Computed values

CsHg2InSe4 in I222 by DD-RSH-CAM -> calculated widest gap near the Fermi level 2.870 eV, calculated gap between filled and empty levels 2.870 eV
AgCNS in Pnnm, Hg_Ag, 1-in-8 replacement by PBEsol (remark: doubtful: the moment doesn't fit the electron count, so bands are partly filled on this k-mesh) -> calculated widest gap near the Fermi level 1.322 eV, calculated gap between filled and empty levels 0.000 eV; vs experiment: AgCNS (C2/c): band gap = 3.4 eV (powder, nanostructure, diffuse reflectance)
thortveitite-type In2Ge2O7, Mo_In, 1-in-6 replacement by HSE06 -> calculated widest gap near the Fermi level 2.537 eV, calculated gap between filled and empty levels 1.249 eV, net spin moment of the cell 3 μB, largest spin moment on one atom 1.988 μB; vs experiment: undoped In2Ge2O7 (C2/m): band gap = 4.43 eV
NbOI3 in C2 by DSH -> calculated widest gap near the Fermi level 1.909 eV, calculated gap between filled and empty levels 1.909 eV